Calculated properties

Within r2SCAN+rVV10, CoFeSe3 in Pca21 is found to have a mean atomic volume of 18.9 Å3/atom.

monoclinic Ni₁₀Co₇Fe₆Si₇O₄₀ in Pm was studied in DFT-r2SCAN, where its mean atomic volume equals 9.7 Å3/atom.

Co8TeO10 in I-4m2 was studied in r2SCAN+U+rVV10, where its mean atomic volume equals 12.5 Å3/atom.

KMn2F6 in Fm-3m was studied in r2SCAN+U, where its mean atomic volume equals 14.4 Å3/atom.

Within r2SCAN+rVV10, monoclinic Ni₂InSb₃ in P2₁/m is found to have a mean atomic volume of 20.7 Å3/atom.

tetragonal Ti₂VCN₂ in I4/mmm (non-spin-polarized) was studied in DFT-r2SCAN, where its mean atomic volume equals 9.3 Å3/atom.

orthorhombic BiNi₂TiO₆ in P2₁2₁2₁ was studied in r2SCAN+U+rVV10, where its mean atomic volume equals 11.0 Å3/atom.

beta-Ca2SiO4 in P21/c was studied in DFT-r2SCAN, where its mean atomic volume equals 12.3 Å3/atom. When it is measured, the volume is 12.38 Å³/atom (diffraction).